How well do first-principles methods describe Cs4Mo5O15(P2O7) (C2221)?

### Volume
| source | value | notes |
|---|---|---|
| measured | 18.24 Å³/atom | 296 K, diffraction |
| r2SCAN meta-GGA | 18.78 Å³/atom | calculated |